First-principles data

* Al2 Li1 Ru1 in Fm-3m, no. 225: r²SCAN average volume per atom 13 A^3/atom
* La1 Ni4 P4 Sr1 in P4/nmm, no. 129: r²SCAN density 5.91 g cm⁻³, energy above the convex hull of competing phases 18 meV per atom, E_coh 4.75 eV/atom, electronic DOS g(EF) 0.65 per eV per atom
* In2 Sn17 in R3, no. 146: r²SCAN+rVV10 average volume per atom 35 A^3/atom
* Na3 S3 Se1 V1 in Cmc2_1, no. 36: r²SCAN+rVV10 average volume per atom 22 A^3/atom
* KRh2As2 in I4/mmm: r²SCAN+rVV10, from the Fermi surface ⟨ωp⟩ 3.45 eV
* Cu3 K1 Se2 in C2/m, no. 12: HSE06 calculated energy band gap 1.1 eV
* Pt2Al2Ge in P-3m1: r²SCAN density 10.43 g cm⁻³, electronic DOS g(EF) 0.249 per eV per atom
* Ba1 Ga1 Nd1 O4 in P2_12_12_1, no. 19: r²SCAN average volume per atom 15 A^3/atom; vs observed: volume = 14.85 Å³/atom (diffraction)
* Mg2Ni3Si Laves phase: r²SCAN density 5.41 g cm⁻³, energy above the convex hull of competing phases -35 meV per atom, E_coh 4.12 eV/atom, electronic DOS g(EF) 0.37 per eV per atom
* K5Li4Au in P-3m1: r²SCAN, for the best-conducting or the mean polarisation lowest plasmon energy for the electric field along the most conductive direction or averaged over directions 3.93 eV
* Al2 Li4 Ti1 in I4/mmm, no. 139: linear response in PBEsol λ 0.33
* CsVF6 in R-3: r²SCAN+rVV10 magnetization M 0.0 μ_B/atom
* Al6 Cd4 O12 Se1 in I-43m, no. 217: r²SCAN average volume per atom 15 A^3/atom
* Hg1 Ni1 S2 in P2_1/c, no. 14: r²SCAN+rVV10 total (electronic + ionic) dielectric constant 17
* K2Sn2O3 in I213: r²SCAN average volume per atom 21 A^3/atom; vs observed: K2Sn2O3 (R-3m): volume = 21.28 Å³/atom (diffraction)
* Bi2 Hg1 Pb5 in I4/mmm, no. 139: PBEsol average linear CTE at 300 K from full quasi-harmonic PBEsol calculations 39.4 ppm/K, fraction of the positive expansion contribution compensated by NTE modes (mode Grüneisen parameter γi < 0) at 300 K, calculated with PBEsol 0.0 %